Calculated properties

HSEsol run on sursassite (Al3H3Mn2O14Si3) finished: computed least direct gap = 5.08 eV
DFT (r2SCAN) run on Ba2In2Se5 (Pbca) finished: computed least direct gap = 1.92 eV
PBE0 run on pyrite-type manganese diselenide, on the r2SCAN structure finished: computed least direct gap = 2.55 eV
B3LYP run on lithium magnesium phosphate (Pnma) finished: computed least direct gap = 7.82 eV
evGW0 run on Li2SO4·H2O (P21), on the r2SCAN structure finished: computed least direct gap = 10.20 eV
B3LYP run on copper iron selenide (P-42m), on the r2SCAN structure finished: computed least direct gap = 1.89 eV
B3LYP run on cobalt monoboride (Pnma) finished: computed least direct gap = 0.47 eV
HSE06 with spin-orbit coupling run on rock-salt SrTe (Fm-3m), on the r2SCAN+rVV10 structure finished: computed least direct gap = 3.00 eV [measured: smallest direct gap = 3.6 eV (optical spectroscopy)]
r2SCAN0 run on Cd2Sb2Sr (P-3m1) finished: computed least direct gap = 1.43 eV
G0W0 from PBE run on defect chalcopyrite zinc gallium selenide (I-4), on the r2SCAN structure finished: computed least direct gap = 2.61 eV [measured: band gap = 2.2 eV (defect chalcopyrite, 298 K, approximate)]
evGW0 run on Al4BaSe7 (Pc), on the r2SCAN+rVV10 structure finished: computed least direct gap = 4.30 eV
r2SCAN0 run on tellurobismuthite (bismuth telluride), on the r2SCAN+rVV10 structure finished: computed least direct gap = 1.55 eV [measured: smallest direct gap = 0.18 eV]
HISS run on Ba2InTe5Y (Cmc21), on the r2SCAN+rVV10 structure finished: computed least direct gap = 1.66 eV [measured: band gap = 1.36 eV (powder, diffuse reflectance)]
SCAN run on paraelectric antimony sulfoiodide finished: computed least direct gap = 1.92 eV [measured: smallest direct gap = 1.88 eV (paraelectric, along c, 298 K, E parallel to c, absorption edge)]
PBE0 run on orthorhombic potassium thioantimonate finished: computed least direct gap = 4.16 eV
RPBE run on tetragonal TlSe (I4/mcm) finished: computed least direct gap = 1.05 eV [measured: smallest direct gap = 0.99 eV (in the basal plane, polarised optical measurement)]
G0W0 from PBE run on diamond (carbon), on the r2SCAN structure finished: computed least direct gap = 7.46 eV [measured: smallest direct gap = 7.12 eV (diamond, single crystal, 133 K, reflectance)]
DFT (PBEsol) run on BaGa4Se7 (Pc) finished: computed least direct gap = 1.58 eV [measured: band gap = 2.64 eV]
HSE06 with spin-orbit coupling run on As2Cd4I3 (Pa-3), on the r2SCAN+rVV10 structure finished: computed least direct gap = 2.19 eV
G0W0 from HSE06 run on ZnB12O14(OH)10 (P21/c), on the r2SCAN+rVV10 structure finished: computed least direct gap = 9.91 eV
r2SCAN0 run on Cs2P2Se6Sn (P21/c), on the r2SCAN+rVV10 structure finished: computed least direct gap = 3.60 eV [measured: band gap = 2.06 eV (monoclinic)]
hybrid DFT (HSE06) run on fluorite cerium dioxide finished: computed least direct gap = 3.78 eV [measured: smallest direct gap = 3.27 eV (cubic fluorite, powder, UV-vis absorption)]
PBE0 run on iodine monochloride (P21/c) (remark: it relaxed far from the starting structure) finished: computed least direct gap = 3.90 eV
r2SCAN+D3 run on BaTm2ZnO5 (Pnma) (remark: 4f levels left out) finished: computed least direct gap = 3.69 eV